DFT results

* CoMnNa2As2 (P-4m2): MACE-MPA-0 (machine-learned potential) shear modulus (Hill average) 21.98 GPa, Young's modulus (Hill average) 53.20 GPa, elastic constant C11 80.47 GPa, elastic constant C12 17.90 GPa, elastic constant C13 17.22 GPa, elastic constant C33 33.34 GPa
* ZnCdTe2 (P-4m2): PBE shear modulus (Hill average) 17.08 GPa, Young's modulus (Hill average) 44.68 GPa, elastic constant C11 65.52 GPa, elastic constant C12 19.06 GPa, elastic constant C13 31.61 GPa
* NiV6Si (Pm-3): MACE-MPA-0 (machine-learned potential) shear modulus (Hill average) 75.24 GPa, Young's modulus (Hill average) 195.8 GPa, elastic constant C11 272.0 GPa, elastic constant C12 110.5 GPa, elastic constant C44 71.78 GPa
* 1T-HfS2 (P-3m1): PET-MAD-S 1.6+D3(BJ) (machine-learned potential) shear modulus (Hill average) 23.66 GPa, Young's modulus (Hill average) 58.40 GPa, elastic constant C11 139.6 GPa, elastic constant C12 28.08 GPa, elastic constant C13 9.52 GPa, elastic constant C33 34.01 GPa
* Nb3CP2 (P-3m1): MACE-MPA-0 (machine-learned potential) shear modulus (Hill average) 74.19 GPa, Young's modulus (Hill average) 195.7 GPa, elastic constant C11 326.5 GPa, elastic constant C12 128.1 GPa, elastic constant C13 136.1 GPa, elastic constant C33 206.3 GPa
* Hg3S2Se (P3m1): MACE-MPA-0 (machine-learned potential) shear modulus (Hill average) 13.72 GPa, Young's modulus (Hill average) 37.31 GPa, elastic constant C11 63.02 GPa, elastic constant C12 37.96 GPa, elastic constant C13 30.15 GPa, elastic constant C33 77.71 GPa
* diamond cubic Si (Fd-3m): MACE-MPA-0 (machine-learned potential) shear modulus (Hill average) 49.16 GPa, Young's modulus (Hill average) 124.0 GPa, elastic constant C11 127.3 GPa, elastic constant C12 65.87 GPa, elastic constant C44 67.36 GPa, Poisson's ratio (Hill average) 0.261; vs experiment: shear modulus = 66.7 GPa (298 K, Voigt-Reuss-Hill average), Young's modulus = 169 GPa (diamond, 298 K, in the (111) plane), C11 = 166 GPa (diamond, single crystal, pure), C12 = 65 GPa (298 K), C44 = 79.6 GPa (cubic, single crystal, 298 K), Poisson's ratio = 0.22 (polycrystal, polysilicon)
* Mo4SSe6Te (Pm): SevenNet-l3i5+D3(BJ) (machine-learned potential) shear modulus (Hill average) 17.74 GPa, Young's modulus (Hill average) 47.29 GPa, Poisson's ratio (Hill average) 0.333
* HAlO2 (Pa-3): PBEsol shear modulus (Hill average) 149.3 GPa, Young's modulus (Hill average) 365.6 GPa, elastic constant C11 447.4 GPa, elastic constant C12 107.7 GPa, elastic constant C44 137.0 GPa; vs experiment: HAlO2 (Pmn21): shear modulus = 145.2 GPa (single crystal, Brillouin scattering)
* ZnHg2STe2 (P3m1), on the lattice of CdHg2STe2: MACE-MPA-0 (machine-learned potential) shear modulus (Hill average) 15.09 GPa, Young's modulus (Hill average) 38.61 GPa, elastic constant C11 48.43 GPa, elastic constant C12 20.87 GPa, elastic constant C13 14.08 GPa, elastic constant C33 68.87 GPa
* NbSi3C4 (P3m1): PET-OMAD-S (machine-learned potential) shear modulus (Hill average) 64.24 GPa, Young's modulus (Hill average) 174.4 GPa, elastic constant C11 383.0 GPa, elastic constant C12 96.55 GPa, elastic constant C13 109.5 GPa, elastic constant C33 445.6 GPa
* Bi2Sb2S3Te3 (R3m): SevenNet-0+D3(BJ) (machine-learned potential) shear modulus (Hill average) 11.41 GPa, Young's modulus (Hill average) 31.48 GPa, Poisson's ratio (Hill average) 0.380